First-principles data

crystal  space group  case  experiment  method  remark  result
MoSe2  P-6m2  pressure: 4 GPa  -  GFN1-xTB (tight binding)  doubtful: it relaxed to a cell whose proportions differ from the given one's by over 8%  volume 19.3 Å³/atom
EuB6  Pm-3m  -  saturation moment per atom = 1 μB (cubic hexaboride)  HSE06  -  magnetic moment 0.99 μB/atom